Calculated properties

r2SCAN shifted to the HSE06 gap with spin–orbit coupling predicts that CaPb3S4 (Cmmm) has a refractive index at long wavelengths of 3.60, an electronic permittivity of 12.9, a refractive index at 589 nm of 3.85, a birefringence at long wavelengths of 0.076, a birefringence at 589 nm of 0.115 and an onset of direct absorption at 1 per μm of 0.40 eV.

r²SCAN gives ScZr2Pd2 (P4/mbm) an absorption of a small sphere in water (400 to 700 nm) of 20 μm²/μm³ and an absorption of a small sphere in water (700 to 1350 nm) of 4.2 μm²/μm³.

r²SCAN predicts that PrCo3Ga2 (P6/mmm) has a shear modulus of 46.5 GPa, a Young's modulus of 123 GPa, a Poisson ratio of 0.33, a density of 8.16 g/cm³, a hydrostatic bulk modulus of 118 GPa and a universal anisotropy index of 0.03.

r²SCAN gives PdCu6Sn (P-6m2) a states at Fermi level with spin-orbit coupling of 0.26 per eV per atom.

r²SCAN predicts that Y2MgCBi (P4/mmm) has a field gradient Vzz (C) of 1.86 ×10²¹ V/m², a field gradient's asymmetry (C) of 0.00, a field gradient Vzz (Bi) of -23.6 ×10²¹ V/m², a field gradient's asymmetry (Bi) of 0.00, a quadrupole coupling size (Bi) of 241 MHz and a highest NQR line (Bi) of 40.1 MHz.

r²SCAN gives BaIrH5 (Pna21) a formation energy of -0.6 eV per atom.

r2SCAN+U+rVV10 predicts that KMnInCl4 (P21/m) has a theoretical least direct gap of 3.89 eV.

r2SCAN+rVV10 predicts that Cs2MgCd2Te4 (C2/m) has a quadrupole coupling size (Mg) of 11.0 MHz, a highest NQR line (Mg) of 3.28 MHz, a field gradient Vzz (Cd) of -5.06 ×10²¹ V/m² and a field gradient's asymmetry (Cd) of 0.26.

r2SCAN+U gives brownmillerite Ca2FeAlO5 a gap slope with pressure of -5.7 meV/GPa, a theoretical gap slope with log volume of 0.80 eV, a theoretical least direct gap slope with log volume of 0.98 eV, a log moment slope with log volume of 0.07 and a hydrostatic bulk modulus of 142 GPa.

r²SCAN predicts that V4GeAsN2 (P-6m2) has a magnetic moment of 0.0 μB per atom.

HSE gives Eu2CrO3 (Immm) a theoretical band gap of 0.7 eV.

r²SCAN gives LaYRu4P4 (P4/mmm) a volume of 17 Å³ per atom.

r²SCAN gives Rh3Bi2S2 (R-3m) (remark: metallic, and in good metals electrons carry most of the heat) a bulk over shear modulus of 2.72, a longitudinal sound speed of 4.01 km/s, a transverse sound speed of 1.99 km/s, a mean sound speed of 2.23 km/s, a Debye temperature of 248 K and a minimum lattice thermal conductivity of 0.62 W/(m K). When Rh3Bi2S2 (low-temperature threefold monoclinic superstructure, C2/m) is measured, the Debye temperature is 209 K (single crystal, calorimetric, low-temperature specific heat).

r²SCAN predicts that Sc5Ru4Ga (P4/mmm) has a reflectance (450 nm) of 41 %, a reflectance (550 nm) of 45 %, a reflectance (633 nm) of 41 % and a reflectance (650 nm) of 40 %.

r2SCAN+rVV10 predicts that Au2BiSb (R-3m) has a reflectance (450 nm) of 84 %, a reflectance (550 nm) of 80 %, a reflectance (633 nm) of 76 % and a reflectance (650 nm) of 77 %.

r²SCAN predicts that Ti3SiC2 (P63/mmc) has an electrons per atom (filled shells, Ti 3d) of 2.8, a band centre from the Fermi level (filled shells, Ti 3d) of -2.93 eV, an electrons per atom (filled shells, Si 3p) of 2.9, a band centre from the Fermi level (filled shells, Si 3p) of -3.22 eV, an electrons per atom (filled shells, C 2p) of 3.3 and a band centre from the Fermi level (filled shells, C 2p) of -3.46 eV.

HSE predicts that MgSiO3 (Pna21) has a theoretical least direct gap of 6.76 eV and a theoretical band gap with spin-orbit coupling of 6.76 eV. In the lab, MgSiO3 (enstatite, Pbca) shows a band gap of 8.8 eV (300 K, normal-incidence specular reflectance).

r²SCAN predicts that CuIn5S8 (C2) has a nearest neighbours (Cu–S) of 2.31 Å and a nearest neighbours (In–S) of 2.44 Å.

r2SCAN+rVV10 shifted to the HSE06 gap predicts that C14H18N4O4 (P21/c) has a refractive index at 589 nm (at 4° from c) of 1.54, a refractive index at 589 nm (nearly perpendicular to the bc plane) of 1.87 and a refractive index at 589 nm (along b) of 1.88.

r²SCAN predicts that Hf3Ti2Ge3 (P63/mcm) has a mean interband ε2 from 800 to 2500 nm of 27.

r²SCAN predicts that Ca2MnRh2 (Immm) has a field gradient Vzz (Ca) of -2.87 ×10²¹ V/m², a field gradient's asymmetry (Ca) of 0.37, a quadrupole coupling size (Ca) of 2.83 MHz, a highest NQR line (Ca) of 0.599 MHz, a field gradient Vzz (Mn) of 8.34 ×10²¹ V/m² and a field gradient's asymmetry (Mn) of 0.50.

r2SCAN+rVV10 predicts that P2NHF4 (P21/c) has a nearest neighbours (N–H) of 1.02 Å and a nearest neighbours (P–F) of 1.59 Å.

r²SCAN predicts that Rb2MgH3F (Immm) has an electron effective mass of 0.57 electron masses.

r2SCAN+U+rVV10 predicts that Ag2VCl5 (Imm2) has a volume of 24 Å³ per atom.

HSE gives Ba2FeWO6 (Immm) a sizes of the largest moments within atomic spheres (Fe) of 3.52 μB. In the lab, Ba2FeWO6 (I4/m) shows an ordered moment of 3.49 μB (for Fe, 10 K, neutron powder diffraction).

r²SCAN gives Ba21Si2O5 (Fd-3m) an electrons outside the atoms per formula unit of 2.37.

r²SCAN predicts that Bi2MoO6 (Pbca) has an electrons per atom (filled shells, O 2p) of 4.9 and a band centre from the valence band top (filled shells, O 2p) of -2.47 eV.

r2SCAN+rVV10 gives C18H15Cl3PSb (P-1) a hole mass (at 14° from [1−11]) of 2.9 m_e, a hole mass (at 16° from [111]) of 3.3 m_e and a hole mass (at 8° from [10−1]) of 11 m_e.

r²SCAN predicts that Ca3GaGe2 (Pnma) has a volume of 26 Å³ per atom.

r2SCAN with spin–orbit coupling predicts that K6SrBr8 (Fm-3m) has a r2SCAN gap with the coupling of 5.12 eV.

r²SCAN predicts that MgMn2Se4 (Fd-3m) has a log moment slope with log volume of 0.46 and a hydrostatic bulk modulus of 61.4 GPa.

r²SCAN gives Co6CuP4 (P-6m2) (remark: metallic, and in good metals electrons carry most of the heat) a bulk over shear modulus of 2.30, a longitudinal sound speed of 6.91 km/s, a transverse sound speed of 3.63 km/s, a mean sound speed of 4.06 km/s, a Debye temperature of 545 K and a minimum lattice thermal conductivity of 1.6 W/(m K).